Simulation summary

[r2SCAN] Pb2ZrHfO6 (R3m) (remark: doubtful): minimum first-shell coordination distance d_min of Pb = 2.436 Å, maximum first-shell bond length around lead = 2.444 Å
[PBE] In2Ga3BSb6 (Pmm2): volume = 30.2 Å3/atom
[PBEsol] Mn2PAs (Pmn21), biaxial ε_∥ = +3%, (001) plane: volume = 13.0 Å3/atom
[PBE] YScInN3 (Imm2): heat of formation = -1.04 eV atom⁻¹
[revTPSS] Ga2SeS, isolated sheet, uniaxial ε = +2% along the shortest lattice translation: electron effective mass m* = 0.19 m_e
[PET-OMAD-S (machine-learned potential)] alpha-magnesium, (11-20) biaxial strain, ε_∥ = -2.4%, ε_⊥ = 0: lowest zone-center optical phonon frequency (negative if imaginary) = 140.7 1/cm
[PET-MAD-S 1.6 (machine-learned potential)] Cs3BiSbBr9 (P3m1), +2.25% shear, axes [11-20] and [1-100]: energy difference ΔE with respect to the unstrained lattice = 0.329 meV/atom, σ_shear = 0.121 GPa
[PET-OMAD-S (machine-learned potential)] In2Te5 (diindium pentatelluride) (I4/m): polycrystalline shear modulus in the Voigt-Reuss-Hill approximation = 15.94 GPa, modulus of elasticity (Hill average) = 38.68 GPa, elastic stiffness coefficient c11 = 42.95 GPa, elastic stiffness coefficient c12 = 8.10 GPa, elastic stiffness coefficient c13 = 12.38 GPa, elastic stiffness coefficient c33 = 52.98 GPa
[PBEsol] SnSi4C5 (P3m1), uniaxial strain ∥ [11-20]: +4.5%, transverse dimensions constant (remark: without LO-TO splitting): maximum zone-center phonon frequency (no LO-TO splitting) = 886 1/cm
[PBE] IrCu2Ni (P3m1): density of states within about 0.2 eV of the Fermi energy = 1.101 states/eV per atom, spin polarization around the Fermi energy = -33.79 %, largest on-site spin moment = 0.694 Bohr magnetons
[PBE] SrMgH4 (Cmc21): a = 3.958 Å, cell length b = 13.57 Å, unit-cell edge length c = 5.615 Å, crystallographic density D_x = 2.555 g cm⁻³, nearest-neighbor distance averaged over all atoms = 2.011 Å, minimum first-shell coordination distance d_min of Sr = 2.437 Å [experiment: a = 3.966, b = 13.685, c = 5.575 Å (295 K, neutron powder diffraction, on the paper's own axes)]
[SevenNet-0 (machine-learned potential)] InCrCN (P4/mmm) (remark: without LO-TO splitting): maximum zone-center phonon frequency (no LO-TO splitting) = 556 1/cm
[PBEsol] TiMoN2 (P-6), biaxial ε_∥ = +3%, (0001) plane: calculated band gap = 0.00 eV
[r2SCAN] MoFeCo2P2 (P-62m): density of states within about 0.4 eV of the Fermi energy = 0.570 states/eV per atom, spin polarization around the Fermi energy = -28.83 %, largest on-site spin moment = 2.559 Bohr magnetons
[CHGNet 0.3.0 (machine-learned potential)] ZnRh2O4 (Fd-3m), -2% biaxial strain in the (001) plane: energy difference ΔE with respect to the unstrained lattice = 3.928 meV/atom, avg. in-plane stress (+ = tension) = -2.799 GPa
[LDA] GeS (germanium monosulfide) (R3m): volume = 18.7 Å3/atom [experiment: GeS (Pnma): volume 20.54 Å³/atom (diffraction)]